Calculated properties

AgCuI2 in P21/m
functional: PET-OMat-S+D3(BJ) (machine-learned potential)
atomic volume: 27.2 Å³ per atom

tetragonal SrTiO3 in I4/mcm
functional: r²SCAN
atomic volume: 12.0 Å³ per atom
observed: volume = 11.84 Å³/atom (diffraction)

FeAl in Pm-3m
functional: GGA-PBEsol
atomic volume: 11.5 Å³ per atom
observed: volume = 12.32 Å³/atom (diffraction)

Ag2O3 in Fdd2, orthorhombic
functional: SevenNet-l3i5 (machine-learned potential)
atomic volume: 13.3 Å³ per atom
observed: volume = 12.36 Å³/atom (diffraction)

Sc3Ta3AlGaN2 in Amm2
functional: GGA-PBEsol
atomic volume: 15.2 Å³ per atom

GeSiO4 in P21, monoclinic
functional: GGA-PBEsol
atomic volume: 14.8 Å³ per atom

Zn2GeS4 in I-42m
functional: GGA-PBE
atomic volume: 22.1 Å³ per atom

BiSI in Pnma, orthorhombic
functional: GGA-PBEsol
remark: doubtful: it relaxed to a cell whose proportions differ from the given one's by over 8%
atomic volume: 30.0 Å³ per atom
observed: volume = 29.62 Å³/atom (diffraction)

MgZnTe2 in R3m, rhombohedral
functional: GGA-PBEsol
atomic volume: 30.5 Å³ per atom

NaCl-type CsH
functional: SevenNet-0 (machine-learned potential)
atomic volume: 33.1 Å³ per atom
observed: volume = 32.40 Å³/atom (diffraction)

ZrTiW12 in Cmmm, orthorhombic
functional: r²SCAN
atomic volume: 16.3 Å³ per atom

Li4C2PN3 in Amm2, orthorhombic
functional: GGA-PBEsol
atomic volume: 14.4 Å³ per atom

HfSnS4 in Imma, orthorhombic
functional: GGA-PBEsol
atomic volume: 22.8 Å³ per atom

InAl3O6 in R3, rhombohedral
functional: GGA-PBEsol
atomic volume: 9.5 Å³ per atom

6H-CdI2 in P-3m1, trigonal
functional: PET-MAD-S 1.6+D3(BJ) (machine-learned potential)
atomic volume: 35.5 Å³ per atom
observed: CdI2 (P3m1): volume = 35.45 Å³/atom (diffraction)

Li3PS4 in I-42m, tetragonal
functional: PET-OMat-S+D3(BJ) (machine-learned potential)
atomic volume: 18.5 Å³ per atom

Pt2CdSn in P-6m2, hexagonal
functional: DFT-LDA
atomic volume: 19.5 Å³ per atom

MoO3 in P4/nmm
functional: GGA-PBEsol
atomic volume: 14.1 Å³ per atom
observed: MoO3 (Pnma): volume = 12.69 Å³/atom (diffraction)

VW in Cmmm, orthorhombic
functional: GGA-PBEsol
atomic volume: 14.4 Å³ per atom

YSc2In2N5 in Imm2, orthorhombic
functional: r2SCAN+rVV10
atomic volume: 12.5 Å³ per atom

YScAlN3 in C2/m, monoclinic
functional: GGA-PBE
atomic volume: 11.6 Å³ per atom

orthorhombic GeS in Pnma, orthorhombic
functional: rev-vdW-DF2
atomic volume: 20.8 Å³ per atom
observed: volume = 20.48 Å³/atom (diffraction)

PbF2 in P41212, tetragonal
functional: SevenNet-0 (machine-learned potential)
remark: doubtful: it relaxed to a cell whose proportions differ from the given one's by over 8%
atomic volume: 20.4 Å³ per atom
observed: PbF2 (Fm-3m): volume = 17.38 Å³/atom (diffraction)

AuSn2 in Pbca
functional: SevenNet-l3i5 (machine-learned potential)
atomic volume: 25.7 Å³ per atom
observed: volume = 23.88 Å³/atom (diffraction)

SnGe2O6 in C2, monoclinic
functional: DFT-LDA
atomic volume: 13.7 Å³ per atom

HfNbC2 in R-3m, rhombohedral
functional: PET-OMAD-S (machine-learned potential)
atomic volume: 11.6 Å³ per atom

MgZnI4 in P2/m, monoclinic
functional: PET-OMAD-S+D3(BJ) (machine-learned potential)
atomic volume: 29.8 Å³ per atom

InSc2N3 in I4/mmm
functional: DFT-LDA
atomic volume: 11.4 Å³ per atom

wurtzite HgSe
functional: GGA-PBEsol
atomic volume: 29.0 Å³ per atom
observed: HgSe (F-43m): volume = 27.98 Å³/atom (diffraction)

Ga6AsN5 in P31m, trigonal
functional: GGA-PBEsol
atomic volume: 12.8 Å³ per atom

cubic TaC
functional: GGA-PBEsol
atomic volume: 11.0 Å³ per atom
observed: volume = 11.04 Å³/atom (diffraction)

Fe6PbBi in P-6m2, hexagonal
functional: GGA-PBEsol
atomic volume: 14.6 Å³ per atom